First-principles data

Within PBEsol, Ge₃SiTiW (Amm2, #38) is found to have an energy of formation of -0.3 eV/atom. Within HSE06, Zn2PtO4 (Cmmm) (remark: doubtful) is found to have a hole mass (harmonic mean over directions) of 0.960 m_e. Within DD-r2SCANH, ordered Sr₀.₂₅Ca₀.₇₅S (P4/mmm, #123) (uniaxially strained by +0.75% along [110]) is found to have a calculated band gap of 4.2 eV. Within PET-OMat-S (machine-learned potential), Nb₂Co₃Rh₃ intermetallic (Fmmm, #69) is found to have a volume of 14 Å³/atom. magnesium germanium nitride (R3m, #160) was studied in PBEsol, where its bulk modulus equals 138 GPa. Within HSE06, LiCdSb (F-43m) is found to have a calculated band gap of 1.0 eV. NiPdGaAl (F-43m) was studied in HSE06, where its density of states within about 0.2 eV of the Fermi level equals 0.283 states/eV per atom and its mean Fermi velocity equals 11.19 10⁵ m/s. VPt₃Zn₂ intermetallic (P4/mmm, #123) was studied in HSEsol, where its bulk modulus equals 228 GPa. cubic manganese hexafluorozirconate (biaxially strained by +0.5% in the (001) plane) was studied in HSE06+BSE, where its binding energy of the lowest direct exciton equals 1.852 eV and its refractive index at 589 nm with excitons equals 1.439. the strontium nickel zinc germanide SrNiZnGe₂ (I4mm, #107) was studied in r²SCAN, where its phonon-limited resistivity at 300 K equals 25 μΩ cm. Within r²SCAN, the yttrium scandium oxide YScO₄ (Cm, #8) (P = 6 GPa) (remark: without LO-TO splitting) is found to have a top optical phonon of 945 cm-1. B₂O₆PbSi (R3̄, #148) was studied in LDA, where its calculated band gap equals 4.3 eV. GeHgRb₂Se₄ (I4̄2m, #121) (biaxially strained by -1% in the (100) plane) was studied in M06-SX, where its calculated band gap equals 2.8 eV. ordered BaZn₀.₇₅Cd₀.₂₅Sn (Imm2, #44) was studied in MACE-MPA-0 (machine-learned potential), where its bulk modulus equals 32 GPa. S₄Se₂V₃ (P3m1, #156) (lattice fixed to that of Sn₃S₄Se₂) was studied in LDA, where its calculated band gap equals 0.0 eV. Within PBEsol, C₃Si₂Ta (P3m1, #156) (uniaxially strained by +1% along [0001]) is found to have a lowest optical phonon at the zone centre (negative if imaginary) of 83.48 cm⁻¹. LaSeF (P-6m2) was studied in r²SCAN (remark: without LO-TO splitting), where its top optical phonon equals 305 cm-1. Within SOGGA, CaPbScIn (F-43m) is found to have a volume of 25 Å³/atom. Within r²SCAN, Al₂AuMgPt₂Zr₃ (Amm2, #38) is found to have a density of states within about 0.2 eV of the Fermi level of 0.349 states/eV per atom. Al₃AsIn₄P₆ (R3m, #160) was studied in HSE06, where its volume equals 24 Å³/atom. Within BEEF-vdW, Hf₂S₂Se₄V (C2, #5) is found to have a density of states within about 0.2 eV of the Fermi level of 0.402 states/eV per atom, a spin polarisation near the Fermi level of 89.60 % and a largest spin moment on one atom of 1.280 μB. HfIrSb (F-43m) (on the lattice of TiIrSb) was studied in LDA (remark: without LO-TO splitting), where its top optical phonon equals 215 cm-1. Within LDA, Zr₂CoNi intermetallic (P2₁/m, #11) (P = 12 GPa) is found to have a density of states within about 0.2 eV of the Fermi level of 0.760 states/eV per atom. MgNbNi2 (P4/mmm) was studied in PBEsol, where its lowest optical phonon at the zone centre (negative if imaginary) equals 151.5 cm⁻¹. the barium bismuth sulfide BaBiS₃ (Imma, #74) was studied in r²SCAN, where its density equals 5.203 g/cm³, its mean distance to the nearest neighbour equals 2.767 Å, its lattice constant a equals 7.282 Å, its lattice constant b equals 10.38 Å, its lattice constant c equals 7.470 Å and its mean distance from the S site to its 2 nearest neighbours equals 2.677 Å. Within SevenNet-0 (machine-learned potential), the aluminum iron oxide AlFeO₃ (Amm2, #38) (remark: not the ground state) is found to have a lowest optical phonon at the zone centre (negative if imaginary) of 179.2 cm⁻¹. TaPd₂Zn intermetallic (P4/mmm, #123) was studied in OFR2, where its energy of formation equals -0.4 eV/atom. the titanium sulfide Ti₂S (P6₃/mmc, #194) was studied in rev-vdW-DF2, where its volume equals 16 Å³/atom. Measurements on Ti2S (Pnnm) find a volume of 14.72 Å³/atom (diffraction). half-Heusler ZrNiGe (F-43m) (-1.5% biaxial strain in the (001) plane) was studied in PET-OMat-S (machine-learned potential) (remark: without LO-TO splitting), where its top optical phonon equals 255 cm-1. As₂MgO₆ (P3̄1m, #162) was studied in TPSS, where its mean electron mass equals 0.35 m_e. Within r²SCAN, ordered MgAl₁.₅Ga₀.₅O₄ (Cm, #8) is found to have a volume of 9 Å³/atom. Within rVV10, Pb2As2STe4 (R3m) is found to have a lowest optical phonon at the zone centre (negative if imaginary) of 18.93 cm⁻¹.